Formula & Space group & Functional & Calculated direct gap E_g^dir [eV] & experimental value \\
\hline
NaNbB2O6 & Cc & r²SCAN+rVV10 & 4.23 & - \\
Y2TeF4 & R-3m & HSE06 hybrid DFT & 3.15 & - \\
TiO(SeO4) & Pnma & HSE06 hybrid DFT & 3.85 & - \\
K₂S₂O₃ & Pnma & HSE06 hybrid DFT & 5.44 & - \\
double perovskite K₂NaGaF₆ & - & HSE06 hybrid DFT & 8.83 & - \\
SrBe₂As₂ & P3̄m1 & HSE06 hybrid DFT & 1.70 & - \\
MgAl₂S₄ & Fd3̄m & HSE06 hybrid DFT & 3.54 & MgAl2S4 (Pnma): optical gap = 4.33 eV (at 13 K, by optical absorption, on a single crystal) \\
Ba₂Pb(PO₄)₂ & R3̄m & HSE06 hybrid DFT & 5.96 & - \\